formula & symmetry & case & theory & remark & result & measured \\
\hline
In2O5Ti & Pnma, #62 & no spin & DFT-r2SCAN & - & enthalpy of formation -2.40 eV per atom & - \\
Mn4Si2Tb & Cmmm, #65 & - & DFT-r2SCAN & - & atomic volume 15.6 A^3/atom & - \\
AgZnGaS3 & C2221 & - & DFT-r2SCAN & - & atomic volume 20.8 A^3/atom & - \\
Sc2SeSi & I41/amd, #141 & - & r²SCAN+rVV10 & - & atomic volume 20.3 A^3/atom & - \\
(0001) Ho2I2Sn surface & R-3m, #166 & - & r²SCAN+rVV10 & 4f levels left out & ionization potential 4.21 eV & - \\
Al6Ti7 & R-3m, #166 & - & DFT-r2SCAN & - & magnetic moment per atom 0.03 Bohr magnetons per atom & - \\
alpha-MoNiO4 & - & - & r²SCAN+DMFT at 600 K with no U on the anions, paramagnetic, at long wavelengths & - & DMFT refractive index n in the long-wavelength limit 2.28 & - \\
AgLa3Ru & Pnma, #62 & - & r²SCAN+rVV10 & - & magnetic moment per atom 0.00 Bohr magnetons per atom & - \\
AgBTe2 & I-42d & - & DFT-HSE06 & - & lattice thermal conductivity along the most conductive direction at 300 K from the Boltzmann transport equation with HSE06 1.71 W/(m K) & - \\
TlYTe2 & R-3m & - & r²SCAN+rVV10 & - & B0 36 GPa & - \\
ordered SiTe0.875S0.125 & R3m, #160 & - & Boltzmann equation in r²SCAN+rVV10 & without scattering by electrons & highest-to-lowest directional ratio of lattice thermal conductivity κl at 300 K obtained by solving the BTE with r2SCAN force constants 1.26; lattice thermal conductivity along the least conductive direction at 300 K (BTE, r2SCAN) 2.48 W/(m K); average lattice thermal conductivity at 300 K (r2SCAN+rVV10) 2.9 W/(m K) & - \\
Ti2GeSi3 & Amm2 & - & DFT-r2SCAN & - & magnetic moment per atom 0.00 Bohr magnetons per atom & - \\
double perovskite AlCa2O6Ta & - & - & DFT-HSE06 & - & computed minimum vertical gap between the valence and conduction bands 5.97 eV & - \\
(001) Cr3Te6Tl2 surface & C2/m, #12 & - & DFT-r2SCAN & - & E_vac − EF 3.77 eV & - \\
olivine AsLiMgO4 & - & - & r²SCAN+U & - & B0 88 GPa & - \\
Ta8Ru & I4/mmm & (301) surface & r²SCAN+rVV10 & - & E_vac − EF 4.81 eV & - \\
As3Ni4Sn & Imm2, #44 & - & r²SCAN+rVV10 & - & atomic volume 14.5 A^3/atom & - \\
Rb2NdP5O15 & Cc & - & DD-r²SCANH & 4f levels left out & smallest vertical gap relative to the band gap Eg, both from DD-r2SCANH 0.08 eV & - \\
Cu3GeMg2 & P63/mmc, #194 & - & G0W0@r²SCAN & - & excited-electron lifetime at 2 eV from one-shot GW 13.9 fs; G0W0 electron inelastic mean free path at 2 eV 9.4 nm; G0W0 electron inelastic mean free path at 5 eV 2.5 nm; quasihole lifetime at 2 eV from one-shot GW 12.8 fs; inelastic mean free path (IMFP) of 2 eV holes from G₀W₀ 4.7 nm & - \\
In2Mg2S4Se & P-3m1, #164 & - & DFT-HSE06 & - & computed minimum vertical gap between the valence and conduction bands 1.34 eV & - \\
BaN4Sr2U & Fmm2, #42 & - & Boltzmann equation in r²SCAN & - & Wigner coherence term as a fraction of the total lattice thermal conductivity at 300 K (r2SCAN, Boltzmann transport) 7.32 %; highest-to-lowest directional ratio of lattice thermal conductivity κl at 300 K obtained by solving the BTE with r2SCAN force constants 2.13; lattice thermal conductivity along the least conductive direction at 300 K (BTE, r2SCAN) 2.66 W/(m K); average phonon broadening relative to mode frequency at 300 K from the BTE with the r2SCAN functional 3.30 %; mean phonon thermal conductivity at 300 K calculated with the r2SCAN functional 3.87 W/(m K) & - \\
Ba2BiInS5 & Cmc21 & - & DFT-HSE06 & - & magnetic moment per atom 0.00 Bohr magnetons per atom & - \\
alpha-As2BaZn2 & Pnma, #62 & - & DFT-HSE06 & - & magnetic moment per atom 0.00 Bohr magnetons per atom & - \\
O5Si2Sr & C2/c, #15 & - & G0W0 with spin-orbit coupling & - & computed band-gap energy 7.87 eV & - \\
(211) HgLaSn2 surface & P4/mmm, #123 & - & DFT-r2SCAN & - & E_vac − EF 3.55 eV & - \\
Chevrel-phase Mo6S8Y & - & - & r²SCAN, from the Fermi surface & - & average plasma frequency 1.48 eV & - \\
FeSi-type RuSi & P213, #198 & - & PBE0 & - & computed band-gap energy 1.42 eV & band gap 0.31 eV (activated resistivity) \\
PdV7 & I4/mmm, #139 & - & DFT-r2SCAN & - & minimum over directions of the phonon-limited resistivity ρ at 300 K (r2SCAN, with SOC correction if any) 22.79 uOhm cm & - \\
Mg2RuSn & Fm-3m & - & DFT-r2SCAN & - & density ρ 6.24 g cm⁻³; energy above the lowest-energy combination of other phases 289 meV per atom; cohesive energy of the solid 3.17 eV per atom; DOS at EF 0.40 per eV per atom & - \\
Na2ZnGeO4 & Pc & - & Boltzmann equation in r²SCAN & - & Wigner coherence term as a fraction of the total lattice thermal conductivity at 300 K (r2SCAN, Boltzmann transport) 6.00 %; highest-to-lowest directional ratio of lattice thermal conductivity κl at 300 K obtained by solving the BTE with r2SCAN force constants 1.51; lattice thermal conductivity along the least conductive direction at 300 K (BTE, r2SCAN) 5.07 W/(m K); average phonon broadening relative to mode frequency at 300 K from the BTE with the r2SCAN functional 2.20 %; mean phonon thermal conductivity at 300 K calculated with the r2SCAN functional 6.5 W/(m K) & - \\
NScZr4 & C2/c, #15 & - & DFT-r2SCAN & - & enthalpy of formation -0.67 eV per atom & - \\
tetragonal LaO4V & I41/amd, #141 & - & DFT-r2SCAN & - & density ρ 4.63 g cm⁻³; energy above the lowest-energy combination of other phases -172 meV per atom; cohesive energy of the solid 6.60 eV per atom & - \\